DFT results

tetragonal intermetallic Zr6Ni7Sn6 (P-4m2) by DFT-r2SCAN => G-modulus 74 GPa, Young's modulus E 187 GPa
tetragonal ThSn2O4 (thorium tin oxide) (I4/mmm) by r2SCAN+rVV10 => G-modulus 46 GPa, Young's modulus E 112 GPa
tetragonal HgZnSe2 (mercury zinc selenide) (I-42d) by r2SCAN+rVV10 => G-modulus 20 GPa, Young's modulus E 54 GPa
tetragonal MnFe4As4 (manganese iron arsenide) (I4/m) by DFT-r2SCAN => G-modulus 63 GPa, Young's modulus E 152 GPa
PaPt5Si (P4/mmm) by DFT-r2SCAN => G-modulus 38 GPa, Young's modulus E 107 GPa
Sr2Zn3O5 (Immm) by DFT-r2SCAN => G-modulus 58 GPa, Young's modulus E 150 GPa
Zr5Ir3Au7 (Imm2) by DFT-r2SCAN => G-modulus 53 GPa, Young's modulus E 145 GPa
trigonal intermetallic Ba2Pt (P-3m1) by DFT-r2SCAN => G-modulus 6 GPa, Young's modulus E 16 GPa
Cd4Te2SeS (Pm) by r2SCAN+rVV10 => G-modulus 14 GPa, Young's modulus E 37 GPa
Ni2CuAl5 (R-3m) by DFT-r2SCAN => G-modulus 79 GPa, Young's modulus E 197 GPa
Na2Li2MgB4 (P-3m1) by r2SCAN+rVV10 => G-modulus 26 GPa, Young's modulus E 65 GPa
L21 Cu2MnAl by DFT-PBEsol => G-modulus 50 GPa, Young's modulus E 135 GPa [experiment: shear modulus 50.9 GPa (300 K, Hill average of the elastic constants measured by Michelutti et al.), Young's modulus 132.2 GPa (300 K, Hill average of the elastic constants measured by Michelutti et al.)]